Q: What does LDA give for rhombohedral ScZnAlO4 (R3m) ((0001) biaxial strain, ε = -1.5%)?
A: The mean atomic volume is 10.3 Å3/atom.

Q: What does r²SCAN give for orthorhombic ordered Si0.5Ge0.5 (Imm2)?
A: The mean atomic volume is 21.3 Å3/atom.

Q: What does PET-OMAD-S+D3(BJ) (machine-learned potential) give for trigonal Bi2SbSe3 (P3m1)?
A: The mean atomic volume is 26.7 Å3/atom.

Task: estimate the PET-OMAD-S (machine-learned potential) result for ferroelectric orthorhombic HfO2.
Answer: mean atomic volume 10.9 Å3/atom
When HfO2 (P21/c) is measured, the volume is 11.53 Å³/atom (diffraction).

Q: What does PET-OMAD-S (machine-learned potential) give for hexagonal In2ZrN2S2 (P-6m2)?
A: The mean atomic volume is 17.5 Å3/atom.

Task: estimate the r²SCAN result for PbSnSSe (Amm2) (at 6 GPa).
Answer: mean atomic volume 23.9 Å3/atom

Task: estimate the PET-MAD-S 1.6 (machine-learned potential) result for monoclinic Pt2IrNiSi4 (Pm) (ε_[001] = +3%, uniaxial).
Answer: mean atomic volume 14.3 Å3/atom

Task: estimate the r²SCAN result for MgLaScO4 (I4mm).
Answer: mean atomic volume 12.3 Å3/atom

Q: What does r2SCAN+rVV10 give for rhombohedral ScSbSe2Te (R3m)?
A: The mean atomic volume is 27.3 Å3/atom.

Task: estimate the PBE result for L12 Mg3In (remark: doubtful).
Answer: mean atomic volume 22.9 Å3/atom

Task: estimate the PBEsol result for orthorhombic Fe7Pt8Ni (Cmmm).
Answer: mean atomic volume 13.3 Å3/atom

Task: estimate the r²SCAN result for orthorhombic Nb7MoN8 (Pmm2) ((010) biaxial strain, ε = +0.8%).
Answer: mean atomic volume 10.7 Å3/atom